DFT results

[r²SCAN] niccolite (NiAs), P63/mmc symmetry prior to optimization (remark: doubtful): avg. Fermi velocity vF = 5.958 10⁵ m/s
[GGA-PBE] WP (P63mc) (remark: doubtful): avg. Fermi velocity vF = 4.391 10⁵ m/s
[GGA-PBEsol] AgAsSe₂ (R-3m, #166): avg. Fermi velocity vF = 5.118 10⁵ m/s
[DFT-LDA] Ni (I4/mmm, #139), under an applied pressure of 4 GPa: avg. Fermi velocity vF = 3.232 10⁵ m/s, largest local magnetic moment (spin contribution) = 0.597 μ_B [lab value: Ni (Fm-3m) at ambient pressure: ordered moment = 0.6 μB (for Ni, reduced to saturation at 0 K)]
[LDA (VWN)] NiPtFeMn (Pmmm, #47) (remark: doubtful): avg. Fermi velocity vF = 2.609 10⁵ m/s
[DFT-LDA] SmGd (P63/mmc) (remark: doubtful): avg. Fermi velocity vF = 1.223 10⁵ m/s
[GGA-PBEsol] CrHfN₂ (P-6m2, #187) (remark: doubtful): avg. Fermi velocity vF = 2.673 10⁵ m/s
[GGA-PBEsol] ordered HgS₀.₅Se₀.₅ (Pmm2, #25), with the lattice vectors of Pb₂SSe: avg. Fermi velocity vF = 2.990 10⁵ m/s
[GGA-PBE] V₂CO (P-6m2, #187): avg. Fermi velocity vF = 2.143 10⁵ m/s
[GGA-PBEsol] hcp Zn (P6₃/mmc, #194) (remark: doubtful): avg. Fermi velocity vF = 14.92 10⁵ m/s
[revPBE] AlAgPtCo (F-43m, #216): avg. Fermi velocity vF = 3.438 10⁵ m/s, spin polarization near EF = -59.83 %
[GGA-PBEsol] RuCoNi (P3m1), +2% biaxial strain in the (0001) plane: avg. Fermi velocity vF = 2.906 10⁵ m/s, spin polarization near EF = -19.17 %, half-trace of the in-plane stress tensor (compression negative) = 10.28 GPa
[GGA-PBEsol] Co2OS (P-6m2), at 10 GPa: avg. Fermi velocity vF = 2.002 10⁵ m/s
[GGA-PBE] MoSiC2 (P3m1), +0.8% biaxial strain in the (0001) plane: avg. Fermi velocity vF = 3.514 10⁵ m/s, elastic strain energy = 2.057 meV atom⁻¹, half-trace of the in-plane stress tensor (compression negative) = 3.394 GPa
[DFT-LDA] InSbNAs (P3m1, #156), with the lattice vectors of InGaNAs (remark: doubtful): avg. Fermi velocity vF = 6.253 10⁵ m/s
[GGA-PBEsol] CuCaOS (Pmmm, #47), under an applied pressure of 5 GPa: avg. Fermi velocity vF = 6.350 10⁵ m/s
[r²SCAN] B2 AlIr (Pm-3m, #221): avg. Fermi velocity vF = 5.043 10⁵ m/s, VRH shear modulus G = 110.2 GPa, Young's modulus (Voigt–Reuss–Hill average) = 288.9 GPa, single-crystal elastic constant C11 = 353.5 GPa, single-crystal elastic constant C12 = 204.2 GPa, single-crystal elastic constant C44 = 143.2 GPa
[DFT-LDA] BiAuSe₂ (P3m1, #156), with the lattice vectors of AuBiS₂ (remark: doubtful): avg. Fermi velocity vF = 3.545 10⁵ m/s
[GGA-PBE] ordered Hf₀.₅Ti₀.₅Ge (Cmmm, #65) (remark: doubtful): avg. Fermi velocity vF = 4.104 10⁵ m/s
[DFT-LDA] Pb₃Sn (P3m1, #156): avg. Fermi velocity vF = 4.354 10⁵ m/s
[GGA-PBEsol] RuMoV₂ (Fm-3m, #225) (remark: doubtful): avg. Fermi velocity vF = 3.110 10⁵ m/s
[GGA-PBE] Al₂AgNi (R3m, #160): avg. Fermi velocity vF = 5.667 10⁵ m/s, direction-averaged Drude plasma frequency = 6.074 eV, in-plane Drude plasma frequency = 5.972 eV, c-axis Drude plasma frequency = 6.272 eV, ⟨ρλ⟩ (orientational average) = 9.614 10⁻¹⁶ Ω m², in-plane ρλ product = 8.990 10⁻¹⁶ Ω m²
[GGA-PBE] Ni3Al (Fm-3m): avg. Fermi velocity vF = 3.015 10⁵ m/s
[GGA-PBE] CuSrOS (Pmmm, #47): avg. Fermi velocity vF = 5.112 10⁵ m/s
[LDA (VWN)] hcp Al (P6₃/mmc, #194), initial structure: hcp (remark: doubtful): avg. Fermi velocity vF = 14.82 10⁵ m/s
[r²SCAN] NiW (P4/mmm, #123), ε_biax = -3.6% in the (001) plane: avg. Fermi velocity vF = 4.120 10⁵ m/s
[GGA-PBE] ZrMoN₂ (P-6m2, #187): avg. Fermi velocity vF = 2.576 10⁵ m/s, VRH shear modulus G = 129.8 GPa, Young's modulus (Voigt–Reuss–Hill average) = 337.3 GPa, single-crystal elastic constant C11 = 461.9 GPa, single-crystal elastic constant C12 = 176.1 GPa, single-crystal elastic constant C13 = 208.9 GPa
[r²SCAN] L1₁-ordered CuPt, (0001) in-plane biaxial strain of +1%, no out-of-plane cell relaxation: avg. Fermi velocity vF = 7.794 10⁵ m/s, elastic strain energy = 3.743 meV atom⁻¹, half-trace of the in-plane stress tensor (compression negative) = 4.781 GPa
[GGA-PBEsol] α-MnTe, (0001) in-plane biaxial strain of -3%, no out-of-plane cell relaxation: avg. Fermi velocity vF = 3.414 10⁵ m/s, largest local magnetic moment (spin contribution) = 3.867 μ_B [lab value: unstrained MnTe (NiAs type, P63/mmc): ordered moment = 5 μB (for Mn)]
[PBE+D3(BJ)] 1T-PtSe2 (P-3m1) (remark: doubtful): avg. Fermi velocity vF = 4.291 10⁵ m/s
[GGA-PBEsol] body-centered cubic Ag: avg. Fermi velocity vF = 13.76 10⁵ m/s, direction-averaged Drude plasma frequency = 9.276 eV, ⟨ρλ⟩ (orientational average) = 8.124 10⁻¹⁶ Ω m², energy relative to the P63/mmc phase = 39.20 meV atom⁻¹ [lab value: Ag (Fm-3m): plasma energy = 9.2 eV (Drude fit with constant interband permittivity)]
[r²SCAN] L12 Ni₃Si, with the lattice vectors of Ni₃Ge: avg. Fermi velocity vF = 1.703 10⁵ m/s, largest local magnetic moment (spin contribution) = 0.041 μ_B